{"compound": "Ni3Cu", "space_group": "I4/mmm", "method": "PBEsol", "softest optical mode frequency at q = 0 (negative if unstable) [1/cm]": 209.7}
{"compound": "CdAlSbS", "space_group": "R3m, rhombohedral", "method": "LDA", "softest optical mode frequency at q = 0 (negative if unstable) [1/cm]": 46.87}
{"compound": "Zr₃NbC₂N₂", "space_group": "P-6m2, hexagonal", "method": "PET-OMAD-S (machine-learned potential)", "remark": "without LO-TO splitting", "ω_max(Γ) [1/cm]": 680}
{"compound": "ZrCo₂P₂", "space_group": "P-3m1, trigonal", "system": "4.5 GPa", "method": "r2SCAN", "volume per atom [Å³ per atom]": 13.6}
{"compound": "BaSr2Ca3As6", "space_group": "R32", "method": "PET-MAD-S 1.6+D3(BJ) (machine-learned potential)", "arithmetic mean of the Voigt and Reuss shear moduli [GPa]": 26.07, "Young's modulus (Voigt–Reuss–Hill average) [GPa]": 65.21, "maximum zone-centre vibrational frequency of the computational cell [1/cm]": 235.1, "enthalpy of mixing ΔH_mix from the P-6m2 end members BaCaAs₂ and SrCaAs₂ [meV per atom]": 6.650, "ν (Hill average)": 0.251, "aggregate compressional wave velocity VP [km/s]": 4.318}
{"compound": "Li2Nb2Se3S", "space_group": "P3m1", "method": "HSE06", "volume per atom [Å³ per atom]": 17.3}
{"compound": "MgPtRhIn", "space_group": "F-43m, cubic", "method": "LDA", "density of states within about 0.2 eV of the Fermi energy [states/eV per atom]": 0.526, "avg. Fermi velocity vF [10⁵ m/s]": 4.756}
{"compound": "Au₅Ag", "space_group": "P4/mmm, tetragonal", "method": "r2SCAN", "formation energy per atom [eV atom⁻¹]": -0.03}
{"compound": "V4FeCo5Al2", "space_group": "I4/mmm", "method": "r2SCAN", "net magnetic moment μ [μB/atom]": 0.60}
{"compound": "Zn₂STe", "space_group": "R3m, rhombohedral", "method": "PET-OMat-S (machine-learned potential)", "softest optical mode frequency at q = 0 (negative if unstable) [1/cm]": 34.91}
{"compound": "Eu₂O₂S", "space_group": "P-3m1, trigonal", "method": "SevenNet-l3i5 (machine-learned potential)", "volume per atom [Å³ per atom]": 18.2}
{"compound": "Na₂Li₂ZrO₄", "space_group": "C2/m, monoclinic", "method": "LDA", "volume per atom [Å³ per atom]": 11.6}
{"compound": "Cs2KCo3Se6", "space_group": "C2/m", "system": "-2.4% biaxial strain in the (100) plane", "method": "evGW0@r2SCAN", "theoretical E_gap [eV]": 1.64}
{"compound": "SrPdZnGa", "space_group": "R3m, rhombohedral", "method": "HSE06", "remark": "doubtful: it includes the strain energy of another functional's geometry", "formation energy per atom [eV atom⁻¹]": -0.59}
{"compound": "Mg₂CdZnSe₄", "space_group": "Cm, monoclinic", "method": "MACE-MPA-0 (machine-learned potential)", "formation energy per atom [eV atom⁻¹]": -0.96}
{"compound": "c-boron nitride", "system": "+1.2% uniaxial deformation along [001]", "method": "HSE06", "volume per atom [Å³ per atom]": 5.9, "experiment": "unstrained BN (F-43m): volume = 5.91 Å³/atom (diffraction)"}
{"compound": "ZnInGaZrN4", "space_group": "Pm", "method": "PBEsol", "orientationally averaged effective hole mass (harmonic average) [m_e]": 0.315, "arithmetic mean of the Voigt and Reuss shear moduli [GPa]": 52.44, "Young's modulus (Voigt–Reuss–Hill average) [GPa]": 140.8, "ν (Hill average)": 0.342, "aggregate compressional wave velocity VP [km/s]": 5.969}
{"compound": "BaMgC₂O₆", "space_group": "R-3, rhombohedral", "method": "PBEsol", "formation energy per atom [eV atom⁻¹]": -2.24, "experiment": "BaMgC2O6 (R-3c): formation enthalpy = -2351 kJ/mol (298.15 K, temperature dependence of the solubility product)"}
{"compound": "Pd₂Cd₅Au", "space_group": "Cmmm, orthorhombic", "method": "HSE06", "formation energy per atom [eV atom⁻¹]": -0.35}
{"compound": "Br2ICl", "space_group": "C2/m", "system": "+1.5% biaxial strain in the (001) plane", "method": "r2SCAN+D3(BJ)", "remark": "doubtful: it relaxed to a cell whose proportions differ from the given one's by over 8%", "strain energy [meV per atom]": 0.702, "mean in-plane stress σ∥ (positive = tensile) [GPa]": 0.223}
{"compound": "ScNiAs", "space_group": "F-43m", "system": "on the lattice of ScPdAs", "method": "M06-HF", "net magnetic moment μ [μB/atom]": 0.00}
{"compound": "Sr₃Ca₃Pt₃AgAu₂", "space_group": "C2, monoclinic", "method": "optPBE-vdW", "formation energy per atom [eV atom⁻¹]": -0.84}
{"compound": "CaO3", "space_group": "Aea2", "system": "+1.5% biaxial strain in the (001) plane, other dimensions held", "method": "HSE06+BSE", "binding energy of the first direct exciton [eV]": 2.417}
{"compound": "InB₃Sb₂As₂", "space_group": "Amm2, orthorhombic", "method": "PBEsol", "softest optical mode frequency at q = 0 (negative if unstable) [1/cm]": 30.27}
{"compound": "CoPtNi₂N", "space_group": "P4/mmm, tetragonal", "method": "PBEsol", "remark": "not the ground state", "a-axis length [angstrom]": 3.789, "unit cell dimension c [angstrom]": 3.673, "mass density [g/cm³]": 12.14, "mean distance to the closest neighbouring atom [angstrom]": 2.020}
{"compound": "Li₂Cd₂PSb", "space_group": "R3m, rhombohedral", "method": "PBEsol", "softest optical mode frequency at q = 0 (negative if unstable) [1/cm]": 47.78}
{"compound": "Al₄PAs₃", "space_group": "P-4m2, tetragonal", "method": "PBEsol", "volume per atom [Å³ per atom]": 22.2}
{"compound": "Ti₂CuGe", "space_group": "P4/mmm, tetragonal", "system": "-1% equibiaxial strain in (001)", "method": "optB88-vdW", "softest optical mode frequency at q = 0 (negative if unstable) [1/cm]": 118.9}
{"compound": "SrLaPdIn", "space_group": "F-43m", "method": "r2SCAN+SOC", "density of states within about 0.2 eV of the Fermi energy [states/eV per atom]": 0.759, "avg. Fermi velocity vF [10⁵ m/s]": 4.069}
{"compound": "α-PbO2-type magnesium fluoride", "method": "PBEsol", "remark": "without LO-TO splitting", "ω_max(Γ) [1/cm]": 515, "experiment": "MgF2 (P42/mnm): highest zone-centre phonon = 515 cm⁻¹ (polarized Raman scattering at room temperature)"}
{"compound": "Rb₂TiCl₄Br₂", "space_group": "I4/mmm, tetragonal", "system": "+0.8% equibiaxial strain in (001)", "method": "HSE06", "remark": "without LO-TO splitting", "ω_max(Γ) [1/cm]": 336}
{"compound": "Cs₂NaLuF₆", "space_group": "Fm-3m, cubic", "method": "PBEsol", "static dielectric constant κ": 8.9}